First-principles data

When Mg2ZnO3 (space group P-3m1) (-1% biaxial strain in the (0001) plane) is calculated with DFT (LDA), the calculated energy gap is 3.4 eV.

We ran DFT-PBE on ordered Mg0.5Zn0.5Se (space group #166) and found that its calculated energy gap is 0.3 eV.

We ran HSE06@PBE on Hf2PbBaO6 (space group #123) (-2.4% biaxial strain in the (001) plane) and found that its calculated energy gap is 4.6 eV.

We ran hybrid DFT (HSE06) on ordered Ge0.5Si0.5O2 (space group #65) (+1.5% uniaxial strain along [100], other dimensions held) and found that its calculated energy gap is 4.2 eV.

As measured, TiBaO3 (tetragonal, P4mm) has a band gap of 3.2 eV. We ran GW (G₀W₀@LDA) on rhombohedral TiBaO3 and found that its calculated energy gap is 4.0 eV.

We ran DFT-PBEsol on Cd2ZnTe3 (space group Imm2) (-3% biaxial strain in the (010) plane) and found that its calculated energy gap is 0.7 eV.

Measurements on In0.5Ga0.5N (alloy, wurtzite, P63mc) find a band gap of 1.75 eV (film, 295 K, optical absorption). We ran PBE0@PBE on ordered In0.5Ga0.5N (space group #31) (-2% biaxial strain in the (001) plane) and found that its calculated energy gap is 2.0 eV.

We ran rVV10 on PtSnS4 (space group #164) (+1.5% biaxial strain in the (0001) plane) and found that its calculated energy gap is 0.4 eV.

When ScBN2 (space group #33) is calculated with GLLB-SC, the calculated energy gap is 3.5 eV.

When Mo2TiWS8 (space group #187) is calculated with GFN1-xTB (tight binding) (remark: doubtful: it relaxed to a cell whose proportions differ from the given one's by over 8%), the calculated energy gap is 0.2 eV.

When Pb2ZrSnO6 (space group Fm-3m) (at 5 GPa) is calculated with HSE06@PBE, the calculated energy gap is 3.7 eV.

We ran DFT-PBE on Ag3Ni (space group #139) and found that its calculated energy gap is 0.0 eV.

When AlScO3 (space group #161) is calculated with DFT-PBE, the calculated energy gap is 4.7 eV.

We ran DFT (r2SCAN) on ordered Mo0.25W0.75 (space group #225) (on the lattice of Nb3Mo) and found that its calculated energy gap is 0.0 eV.

Measurements on GaP0.25As0.75 (alloy, F-43m) find a band gap of 1.72 eV (film, photoluminescence). When ordered GaP0.25As0.75 (space group #160) is calculated with hybrid DFT (HSE06), the calculated energy gap is 1.6 eV.

When Ta3NbC4 (space group P2/c) is calculated with DFT (r2SCAN), the calculated energy gap is 0.0 eV.